At the HSE06 hybrid DFT level, La2OS2 (Cmc21, no. 36) shows a computed least direct gap of 3.17 eV and a computed band gap with spin-orbit coupling of 3.06 eV.
According to HSE06 hybrid DFT, magnesium orthotitanate (Mg2TiO4) (C2, no. 5) has a computed least direct gap of 5.08 eV and a computed band gap with spin-orbit coupling of 5.07 eV.
At the HSE06 hybrid DFT level, copper aluminate (CuAl2O4) (Cm, no. 8) shows a computed least direct gap of 0.91 eV.
At the HSE06 hybrid DFT level, ScVO4 (Cmcm) shows a computed least direct gap of 4.64 eV and a computed band gap with spin-orbit coupling of 4.63 eV. As measured, ScVO4 (I41/amd) has an optical gap of 3.49 eV (77 K, lowest band of the luminescence excitation spectrum).
At the HSE06 hybrid DFT level, TlBe2MoF8 (R-3, no. 148) shows a computed least direct gap of 4.96 eV.
At the HSE06 hybrid DFT level, Ca2InSbO6 (C2/m) shows a computed least direct gap of 4.01 eV, a computed band gap with spin-orbit coupling of 3.86 eV and a computed least direct gap with spin-orbit coupling of 4.01 eV. When Ca2InSbO6 (P21/c) is measured, the band gap is 4.5 eV (powder, diffuse reflectance).
According to HSE06 hybrid DFT, MnInZrF7 (Cmcm, no. 63) has a computed least direct gap of 5.13 eV.
According to HSE06 hybrid DFT, CaRhRuO6 (P-31c) has a computed least direct gap of 1.28 eV.
According to HSE06 hybrid DFT, Li2AgPuBr8 (P-1, no. 2) has a computed least direct gap of 0.96 eV.
According to HSE06 hybrid DFT, Ca3PuN4 (C2/m, no. 12) has a computed least direct gap of 1.77 eV.
According to HSE06 hybrid DFT, CdIn2Se2S2 (C2, no. 5) has a computed least direct gap of 2.12 eV and a computed band gap with spin-orbit coupling of 2.07 eV. Experiment gives CdIn2Se2S2 (phase not stated) a band gap of 1.95 eV (298 K).
At the HSE06 hybrid DFT level, cesium hexafluorobismuthate (CsBiF6) (R-3, no. 148) shows a computed least direct gap of 5.56 eV, a computed band gap with spin-orbit coupling of 5.39 eV and a computed least direct gap with spin-orbit coupling of 5.58 eV.
At the HSE06 hybrid DFT level, Cu3AsSe2S2 (C2) shows a computed least direct gap of 0.37 eV, a computed band gap with spin-orbit coupling of 0.23 eV and a computed least direct gap with spin-orbit coupling of 0.36 eV.
According to r2SCAN+rVV10, C15H20O3 (P-1, no. 2) has a computed least direct gap of 4.49 eV.
According to r2SCAN meta-GGA, TlCrPa2O8 (Cmmm, no. 65) has a computed least direct gap of 1.50 eV and a computed band gap with spin-orbit coupling of 1.50 eV.
According to r2SCAN+rVV10, C7H7BBr2O4 (P-1, no. 2) has a computed least direct gap of 2.68 eV.
At the HSE06 hybrid DFT level, SrGe2F11 (Ima2, no. 46) shows a computed least direct gap of 2.79 eV.
At the HSE06 hybrid DFT level, K2VCl6 (Pnnm) shows a computed least direct gap of 2.33 eV.
According to HSE06 hybrid DFT, Cs4PbO4 (P21/c, no. 14) has a computed least direct gap of 3.27 eV, a computed band gap with spin-orbit coupling of 3.28 eV and a computed least direct gap with spin-orbit coupling of 3.28 eV.
At the HSE06 hybrid DFT level, Na2CeSc2Se6 (C2/m, no. 12) shows a computed least direct gap of 2.03 eV, a computed band gap with spin-orbit coupling of 1.75 eV and a computed least direct gap with spin-orbit coupling of 1.84 eV.
According to r2SCAN meta-GGA, Rb2Ca2(SO4)3 langbeinite has a computed least direct gap of 6.22 eV.
At the GW (G0W0 from HSE06) level, In2GaAs3 (I-4m2, no. 119) shows a computed least direct gap of 0.70 eV, a quasiparticle weight at valence top of 0.76, a quasiparticle weight at conduction bottom of 0.78, a computed band gap with spin-orbit coupling of 0.60 eV and a computed least direct gap with spin-orbit coupling of 0.60 eV.
At the HSE06 hybrid DFT level, RbPuCl6 (P-31c, no. 163) shows a computed least direct gap of 2.37 eV.
According to HSE06 hybrid DFT, Ce3AmO8 (R-3m, no. 166) has a computed least direct gap of 1.97 eV.
According to HSE06 hybrid DFT, Na2ZnPo2 (Ibam, no. 72) has a computed least direct gap of 1.58 eV, a computed band gap with spin-orbit coupling of 0.77 eV and a computed least direct gap with spin-orbit coupling of 0.77 eV.
At the HSE06 hybrid DFT level, Pr2WN4 (Fddd, no. 70) (remark: 4f levels left out) shows a computed least direct gap of 2.33 eV, a computed band gap with spin-orbit coupling of 2.15 eV and a computed least direct gap with spin-orbit coupling of 2.30 eV.
According to HSE06 hybrid DFT, strontium thioaluminate (SrAl2S4) (I422, no. 97) has a computed least direct gap of 5.01 eV and a computed band gap with spin-orbit coupling of 4.95 eV.
According to HSE06 hybrid DFT, Na2Ge3P3 (C2/m, no. 12) has a computed least direct gap of 2.06 eV and a computed band gap with spin-orbit coupling of 1.73 eV.
At the r2SCAN+rVV10 level, RbErZnTe3 (Cmcm, no. 63) (remark: 4f levels left out) shows a computed least direct gap of 1.70 eV, a computed band gap with spin-orbit coupling of 1.47 eV and a computed least direct gap with spin-orbit coupling of 1.47 eV.
According to HSE06 hybrid DFT, Rb3VBr6 (P21/c, no. 14) has a computed least direct gap of 2.89 eV.
According to HSE06 hybrid DFT, C3H8O6P2Zn (P21/c, no. 14) has a computed least direct gap of 7.07 eV and a computed band gap with spin-orbit coupling of 7.07 eV.
At the HSE06 hybrid DFT level, K2AlF5·H2O (Cmcm) shows a computed least direct gap of 8.35 eV and a computed band gap with spin-orbit coupling of 8.35 eV.